Simulation summary

DFT (LDA) gives CaAg2 in Imma (+3% (010) biaxial strain) a volume of 22.1 Å³/atom. When unstrained CaAg2 (Imma) is measured, the volume is 23.05 Å³/atom (diffraction). SCAN predicts that Cu3As (tricopper arsenide) in Pm-3m has a volume of 22.6 Å³/atom. Measurements on Cu3As (P-3c1) find a volume of 13.48 Å³/atom (diffraction). GLLB-SC gives Cs2TlCl3 in Immm (-0.75% (001) biaxial strain) a calculated smallest direct gap of 6.997 eV. HISS predicts that In2AlGaSe4 in I-42m (remark: without LO-TO splitting) has a highest zone-center phonon frequency of 387 cm-1. DFT (LDA) gives hcp Rh in P63/mmc a density of states within about 0.2 eV of the Fermi level of 1.566 states/eV per atom, a Drude plasma energy (mean over directions) of 8.673 eV, a Drude plasma energy (in the basal plane) of 8.130 eV, a Drude plasma energy (along c) of 9.669 eV, a resistivity times mean free path, ρλ (mean over directions) of 3.605 10⁻¹⁶ Ω m² and a resistivity times mean free path, ρλ (in the basal plane) of 4.428 10⁻¹⁶ Ω m². In the lab, Rh (Fm-3m) shows a plasma energy of 5.19 eV (from infrared Drude fit, optical), a plasma energy of 4.16 eV (from infrared Drude fit, optical) and a product of resistivity and mean free path of 4.5 10⁻¹⁶ Ω m² (film, by Fuchs' model, Fuchs-Sondheimer fit of resistivity against thickness). rMS-RPBEl predicts that Sc2InAlN4 in R-3m (+0.75% (0001) biaxial strain) has an energy relative to the unstrained cell of 1.576 meV/atom and a mean in-plane stress, positive in tension of 3.465 GPa. MACE-MPA-0 (machine-learned potential) gives Zr3NiCu2Al3 in P-62m an elastic constant C44 of 80.72 GPa, a Poisson's ratio (Hill average) of 0.296, a longitudinal speed of sound in a polycrystal of 5.673 km/s, a transverse speed of sound in a polycrystal of 3.051 km/s and an elastic Debye temperature of 399.0 K. hybrid DFT (HSE06) predicts that ZnV2Te4 in C2/m has a density of states within about 0.2 eV of the Fermi level of 0.083 states/eV per atom, a spin polarisation near the Fermi level of 57.80 % and a largest spin moment on one atom of 2.260 μB.